Compound	Symmetry	Case	observed	Theory	Volume per atom [Å³ per atom]
MgTiGa2	P4/mmm	+0.8% uniaxial strain along [001]	-	DFT (PBEsol)	16.0
Al5As4Sb	I-4m2	-	-	DFT-LDA	23.5
LuCo2Ge2	I4/mmm	-3% uniaxial strain along [001]	-	r2SCAN meta-GGA	14.9
Y2AuZn	P4/mmm	-	-	r2SCAN meta-GGA	22.8
SrTaNO2	P4mm	-	-	HSE06 hybrid DFT	13.5
CoPt2Al4	R-3m	+2.4% biaxial strain in the (0001) plane	-	vdW-DF3-opt1	15.1
CdAlGaSe3Te	P1	-	-	DFT (PBEsol)	26.9
YAsTe	P4/nmm	at 1.5 GPa	-	AM05	23.8
AgCuHgGeSe4	I-4	-0.5% biaxial strain in the (100) plane	-	DFT (PBEsol)	24.1
Zn2SiO4	Pbam	-	Zn2SiO4 (R-3): volume = 12.42 Å³/atom (diffraction)	rigid-ion Morse (force field)	9.2
W2IrCo	Pmmm	-	-	WC	13.9
Ag3AuTeSe	R3	-1.6% biaxial strain in the (0001) plane	-	r2SCAN meta-GGA	23.5